First-principles data

At the B3LYP level, K23In(CN2)12 (Cm) shows a calculated bandgap of 4.34 eV.
At the GW (G0W0@r²SCAN) level, KMgBi (P4/nmm, tetragonal) (start: r²SCAN) shows a calculated bandgap of 1.32 eV. As measured, it has a band gap of 0.02 eV (single crystal, 5.2 K, scanning tunnelling spectroscopy).
According to HSE06+D3, Cs2CaGeTe2Se2 (Fmm2) has a calculated bandgap of 1.96 eV.
According to HSE06, alpha-ThSiO₄ has a calculated bandgap of 6.92 eV.
At the HSE06 level, CaAgSnSbO6 (R-3) shows a calculated bandgap of 2.55 eV.
According to HSE06, Cd₂Sn₃O₈ (P4₃32, cubic) has a calculated bandgap of 3.13 eV.
According to G0W0 with spin-orbit coupling, Na₂HfO₃ (C2/m, monoclinic) has a calculated bandgap of 7.32 eV.
At the HSE06 level, NdGaN₂ (I4̄2d, tetragonal) (remark: 4f levels left out) shows a calculated bandgap of 2.93 eV.
At the HSE06 level, K₃Na(SeO₄)₂ (C2/c, monoclinic) shows a calculated bandgap of 5.96 eV.
According to r²SCANh, Li₂Ni₅O₆ (P3̄m1, trigonal) has a calculated bandgap of 4.09 eV.
At the HSE06 level, Lu₂Mg₃O₆ (Cmc2₁, orthorhombic) shows a calculated bandgap of 5.36 eV.
According to HSE06, Li₂CaS₂ (P3̄m1, trigonal) has a calculated bandgap of 4.37 eV.
According to r²SCAN, Ca₂Ga₂O₅ (Ima2, orthorhombic) has a calculated bandgap of 3.00 eV.
According to HSE06, BiGaS₃ (P3̄m1, trigonal) has a calculated bandgap of 1.01 eV.
At the HSE06 level, zircon-type TaBO₄ shows a calculated bandgap of 5.25 eV.
According to r²SCANh, Ca₂₃YW₇AtO₄₈ (P1̄, triclinic) has a calculated bandgap of 2.75 eV.
According to r²SCAN, Pr₄Ni₂₅ (P6/mmm, hexagonal) (remark: 4f levels left out) has a calculated bandgap of 0.00 eV.
According to r²SCAN, AgZn2AlSe4 (I-42m) has a calculated bandgap of 1.66 eV.
At the HSE06 level, Mg₁₁Fe₄O₁₅ (Immm, orthorhombic) shows a calculated bandgap of 3.39 eV.
At the r²SCAN level, LiLa₃MgO₆ (R3̄c, rhombohedral) shows a calculated bandgap of 3.81 eV.
At the HSE06 with spin-orbit coupling level, LuZr₂NiPt₂Sn₂Bi (C222₁, orthorhombic) shows a calculated bandgap of 0.66 eV.
At the r²SCAN level, NaSr₃SiS₃ (I4̄3m, cubic) shows a calculated bandgap of 1.87 eV.
At the HSE06 level, CdZnMn₂Te₄ (P4̄2m, tetragonal) shows a calculated bandgap of 2.52 eV.
At the HSEsol level, Zn₁₆Ge₁₅Sb₃₂Po (P4̄, tetragonal) shows a calculated bandgap of 0.18 eV.
At the HSE06 level, GaS (Pnnm) shows a calculated bandgap of 2.65 eV. As measured, GaS (P63/mmc) has a band gap of 2.5 eV.
According to r²SCAN+rVV10, Cs₂AuF (Pnma, orthorhombic) has a calculated bandgap of 3.18 eV.
According to DD-r²SCANH with spin-orbit coupling, K₂Y₃BO₄N₂ (R3̄m, rhombohedral) has a calculated bandgap of 5.67 eV.
At the HSEsol level, Li₂PbO₂ (P1̄, triclinic) shows a calculated bandgap of 2.77 eV.
At the r²SCAN level, Ti₃W₃C₅N (P6₃mc, hexagonal) shows a calculated bandgap of 0.00 eV.
At the r²SCAN+rVV10 level, TeO₃ (Cmcm, orthorhombic) shows a calculated bandgap of 1.76 eV. Experimentally, TeO3 (VF3-type rhombohedral (phase I, beta-TeO3), R-3c) has a band gap of 3.25 eV (powder).
According to HSE06, Sr₂MgH₂O₂ (I4/mmm, tetragonal) has a calculated bandgap of 4.32 eV.
According to r²SCANh, La₈BiGa₁₅O₃₆ (Cm, monoclinic) has a calculated bandgap of 3.72 eV.